Crystal; Symmetry; experimental value; Method; Remark; Result
ZnAlPS; R3m; -; r2SCAN meta-GGA; -; "computed slope of the minimum direct gap vs. ln(V/V_0) -3.61 eV; bulk modulus of elasticity 83.1 GPa"
YAgS2; Pnma; -; r2SCAN meta-GGA; -; "computed slope of the minimum direct gap vs. ln(V/V_0) -1.03 eV; bulk modulus of elasticity 60.4 GPa"
NiSb2F8; C2/c; -; r²SCAN+U; -; "computed slope of the minimum direct gap vs. ln(V/V_0) -1.23 eV; fractional change in magnetic moment per fractional change in volume -0.02; bulk modulus of elasticity 14.3 GPa"
SrVO3; Cmcm; -; r²SCAN+U; -; "computed slope of the minimum direct gap vs. ln(V/V_0) 1.11 eV; fractional change in magnetic moment per fractional change in volume 0.27; bulk modulus of elasticity 74.9 GPa"
ordered Zr0.5Ti0.5S2; P-3m1; -; r²SCAN+rVV10; -; "computed slope of the minimum direct gap vs. ln(V/V_0) 3.95 eV; bulk modulus of elasticity 31.1 GPa"
AgAlGeS4; I-4; -; r2SCAN meta-GGA; -; "computed slope of the minimum direct gap vs. ln(V/V_0) 0.66 eV; bulk modulus of elasticity 40.0 GPa"
RbSrBr2Cl; Cmcm; -; r²SCAN+rVV10; -; "computed slope of the minimum direct gap vs. ln(V/V_0) -2.51 eV; bulk modulus of elasticity 21.1 GPa"
Cu2ZnO4; I4_1/amd; -; r2SCAN meta-GGA; -; "computed slope of the minimum direct gap vs. ln(V/V_0) 1.83 eV; bulk modulus of elasticity 81.5 GPa"
Rb2LaNb2O7Cl; P4/mmm; -; r2SCAN meta-GGA; -; "computed slope of the minimum direct gap vs. ln(V/V_0) 1.51 eV; bulk modulus of elasticity 57.6 GPa"
Ca2CrHfO6; P2_1/c; -; r²SCAN+U; -; "computed slope of the minimum direct gap vs. ln(V/V_0) -0.15 eV; fractional change in magnetic moment per fractional change in volume 0.44; bulk modulus of elasticity 183 GPa"
CuO; I4/m; -; r2SCAN meta-GGA; -; "computed slope of the minimum direct gap vs. ln(V/V_0) -1.13 eV; fractional change in magnetic moment per fractional change in volume 0.33; bulk modulus of elasticity 86.3 GPa"
RbSn; I41/acd; -; r2SCAN meta-GGA; -; "computed slope of the minimum direct gap vs. ln(V/V_0) 1.91 eV; bulk modulus of elasticity 13.0 GPa"
Cu3(P2O7)2; P-1; -; r2SCAN meta-GGA; -; "computed slope of the minimum direct gap vs. ln(V/V_0) 0.34 eV; bulk modulus of elasticity 31.1 GPa"
ordered SnTe0.25Se0.75; Pm; -; r²SCAN+rVV10; -; "computed slope of the minimum direct gap vs. ln(V/V_0) 1.87 eV; bulk modulus of elasticity 27.7 GPa"
BaLaGa3O7; Cmm2; -; r2SCAN meta-GGA; -; "computed slope of the minimum direct gap vs. ln(V/V_0) -2.89 eV; bulk modulus of elasticity 105 GPa"
ScAlF6; R-3; -; r2SCAN meta-GGA; -; "computed slope of the minimum direct gap vs. ln(V/V_0) -3.13 eV; bulk modulus of elasticity 16.5 GPa"
GaCrS3; C2/c; -; r2SCAN meta-GGA; -; "computed slope of the minimum direct gap vs. ln(V/V_0) -1.20 eV; fractional change in magnetic moment per fractional change in volume 0.39; bulk modulus of elasticity 84.3 GPa"
Li10N3Br; P-6m2; -; r2SCAN meta-GGA; -; "computed slope of the minimum direct gap vs. ln(V/V_0) -0.23 eV; bulk modulus of elasticity 44.5 GPa"
Ti3Pt4As4; I-42m; -; r2SCAN meta-GGA; -; "computed slope of the minimum direct gap vs. ln(V/V_0) 0.21 eV; bulk modulus of elasticity 141 GPa"
LiCaAs; Pnma; -; r2SCAN meta-GGA; -; "computed slope of the minimum direct gap vs. ln(V/V_0) 2.89 eV; bulk modulus of elasticity 43.8 GPa"
BaMgF4; Cmcm; BaMgF4 (orthorhombic, Cmc21): bulk modulus = 60.65 GPa (293 K, adiabatic, Hill average of single-crystal constants, ultrasonic pulse); r2SCAN meta-GGA; -; "computed slope of the minimum direct gap vs. ln(V/V_0) -6.70 eV; bulk modulus of elasticity 56.9 GPa"
Zn3V2O8; C2/c; Zn3V2O8 (Cmce): bulk modulus = 115 GPa (powder, high-pressure XRD to 15 GPa); r2SCAN meta-GGA; -; "computed slope of the minimum direct gap vs. ln(V/V_0) 2.60 eV; bulk modulus of elasticity 83.5 GPa"
Cu(O2)F; Pmn21; -; r2SCAN meta-GGA; -; "computed slope of the minimum direct gap vs. ln(V/V_0) 0.58 eV; fractional change in magnetic moment per fractional change in volume 0.93; bulk modulus of elasticity 91.5 GPa"
In2(SO4)3·5H2O; P-1; -; r²SCAN+rVV10; -; "computed slope of the minimum direct gap vs. ln(V/V_0) -3.38 eV; bulk modulus of elasticity 32.6 GPa"
Pb5I2F8; R3m; -; r²SCAN+rVV10; -; "computed slope of the minimum direct gap vs. ln(V/V_0) -2.74 eV; bulk modulus of elasticity 51.8 GPa"
C6H6NO8PrS; P-1; -; r²SCAN+rVV10; 4f levels left out; "computed slope of the minimum direct gap vs. ln(V/V_0) -0.61 eV; bulk modulus of elasticity 38.9 GPa"
CaN2F2; C2/m; -; r²SCAN+rVV10; -; "computed slope of the minimum direct gap vs. ln(V/V_0) 0.05 eV; bulk modulus of elasticity 11.9 GPa"
Ba3SrTa2O9; P63/mmc; -; r2SCAN meta-GGA; -; "computed slope of the minimum direct gap vs. ln(V/V_0) 0.17 eV; bulk modulus of elasticity 90.9 GPa"
Li2SeO4·H2O; P2_1; -; r2SCAN meta-GGA; -; "computed slope of the minimum direct gap vs. ln(V/V_0) -1.96 eV; bulk modulus of elasticity 26.3 GPa"
La2SiO5; P21/c; -; r2SCAN meta-GGA; -; "computed slope of the minimum direct gap vs. ln(V/V_0) -2.00 eV; bulk modulus of elasticity 88.0 GPa"
Bi6MnSe10; R-3m; -; r²SCAN+rVV10; -; "computed slope of the minimum direct gap vs. ln(V/V_0) 3.85 eV; fractional change in magnetic moment per fractional change in volume 0.00; bulk modulus of elasticity 32.8 GPa"
Mn2VO5; C2/c; -; r²SCAN+U; -; "computed slope of the minimum direct gap vs. ln(V/V_0) -3.93 eV; fractional change in magnetic moment per fractional change in volume 0.25; bulk modulus of elasticity 109 GPa"